Calculated properties

HISS predicts that Li3Ga3SSe5 (Cm) has a calculated electronic band gap of 0.00 eV.

rVV10 predicts that ordered Ga0.625Al0.375Te0.125Se0.875 (P3m1) (biaxially strained by -2.25% in the (0001) plane, cell otherwise fixed) has a lowest zone-centre optic mode frequency (negative when imaginary) of 13.75 cm^-1.

r2SCAN+D3(BJ) gives CSe2 (carbon diselenide) (R-3c) an atomic volume of 29.4 Å³ per atom.

HSE06 predicts that Sc2HfPt3 (Immm) (remark: without LO-TO splitting) has an ω_max(Γ) of 224 cm^-1.

r2SCAN+SOC predicts that NbMoB2 (Pmc2_1) has an atomic volume of 10.9 Å³ per atom.

r2SCAN+SOC gives Ta3W5 (P4/mmm) an atomic volume of 16.6 Å³ per atom.

HISS gives Nb2CrMn (Fm-3m) (under uniaxial strain of +1% in the [001] direction) (remark: without LO-TO splitting) an ω_max(Γ) of 294 cm^-1.

r2SCAN gives Rb2AuBi (Cmcm) a lowest zone-centre optic mode frequency (negative when imaginary) of 24.62 cm^-1.

PBEsol predicts that Ir4Ni (Immm) (remark: without LO-TO splitting) has an ω_max(Γ) of 224 cm^-1.

r2SCAN predicts that KLi2LaAs2 (C2/m) has an atomic volume of 24.8 Å³ per atom.

PBEsol predicts that AuCrS2 (R-3m) (+2% biaxial strain in the (10-10) plane) has a net spin moment of 0.00 μB per atom.

PBEsol+DMFT gives HfTi2 (P6/mmm) (on the lattice of HfZr2) a largest paramagnetic-state d-shell local moment at long times of 0.262 μ_B, a largest equal-time local magnetic moment of any d shell of 1.708 μ_B and an effective mass enhancement of 1.268.

AM05 gives Cs2MgH4 (I4/mmm) (under biaxial strain of +2.4% in the (100) plane) a mean electronic dielectric constant ε∞ of 3.643 and a mean long-wavelength refractive index of 1.909.

LDA predicts that CaMgScWO6 (Cm) has an electronic density of states near the Fermi level (within about 0.4 eV) of 0.422 states/eV per atom.

HSE12 predicts that ZnSiAs2 (zinc silicon arsenide) (R3m) (remark: without LO-TO splitting) has an ω_max(Γ) of 469 cm^-1.

HISS predicts that Ti3In (I4/mmm) has an electronic density of states near the Fermi level (within about 0.2 eV) of 0.526 states/eV per atom and an average electron speed at the Fermi level of 4.129 10⁵ m/s.

r2SCAN predicts that PbCl2 (lead(II) chloride) (P2_1/m) (under biaxial strain of +0.5% in the (100) plane) has an atomic volume of 29.9 Å³ per atom. In the lab, unstrained PbCl2 (Pnma) shows a volume of 25.91 Å³/atom (diffraction).

LDA gives Si2CGe (Fmm2) (under uniaxial strain of -0.8% in the [001] direction) a calculated electronic band gap of 0.00 eV.

r2SCAN gives scheelite calcium tungsten oxide (under uniaxial strain of -1% in the [001] direction) a calculated electronic band gap of 4.60 eV.

rVV10 gives V7Ge (Pm-3) an enthalpy of formation of -0.13 eV per atom.

HSE06 predicts that Y3PdAg2 (P4/mmm) has a calculated electronic band gap of 0.00 eV.

SCAN+rVV10 gives Ca2NiPt3 (R-3m) an atomic volume of 17.0 Å³ per atom.

HISS+SOC predicts that Ac2PH2Br (P-3m1) has a calculated electronic band gap of 2.54 eV.

EAM (force field) gives MoPd6Al (P4/mmm) an atomic volume of 15.4 Å³ per atom.